Within PET-OMAD-S (machine-learned potential), NaLiGa2Se4 [C2221] is found to have a cell volume per atom of 25.4 Å3/atom.

Within CHGNet 0.3.0 (machine-learned potential), ordered Ga0.5Al0.5N [Pmc21] is found to have a cell volume per atom of 11.1 Å3/atom.

Within LDA, CoHg5O6 [P3m1] is found to have an average DOS within approximately ±0.4 eV of the Fermi level of 0.353 states/eV per atom, a degree of spin polarisation around EF of -67.59 % and a highest spin moment of any atom of 2.395 μ_B.

Experiment gives unstrained AlAs (zinc blende, F-43m) a highest zone-centre phonon of 363 cm⁻¹ (Raman). Within PET-OMAD-S (machine-learned potential), wurtzite aluminum arsenide (in the unit cell of GaAs) (remark: without LO-TO splitting) is found to have a highest-frequency Γ mode without LO–TO splitting of 357 1/cm.

HgZrNSb [P3m1] (in the unit cell of HgTiNSb) was studied in PBE, where its avg. Fermi velocity vF equals 2.739 10⁵ m/s.

Mn3Fe3Pb2 [P-6m2] was studied in PBEsol, where its magnetization M equals 1.42 μB per atom.

Mn2Ir5ZnP2 [Pbam] was studied in PBE, where its E_f equals -0.22 eV per atom.

Within PBEsol, MnFe2Pd4Ni5 [P4mm] is found to have a magnetization M of 1.17 μB per atom.

Al3SbAs2 [P3m1] was studied in PBEsol, where its lowest ω_opt(Γ) (< 0 if imaginary) equals 50.33 1/cm.

Within PBE, ScSi2NbO8 [I-4m2] ((001) biaxial strain, ε∥ = +3.6%, ε⊥ = 0) is found to have a computed bandgap of 2.55 eV.

TiWRh4 [F-43m] (on the lattice of TiWCo4) was studied in SCAN, where its average DOS within approximately ±0.2 eV of the Fermi level equals 1.061 states/eV per atom.

Na2SnTeO6 [R-3] was studied in PET-OMat-S+D3(BJ) (machine-learned potential), where its lowest ω_opt(Γ) (< 0 if imaginary) equals 65.74 1/cm.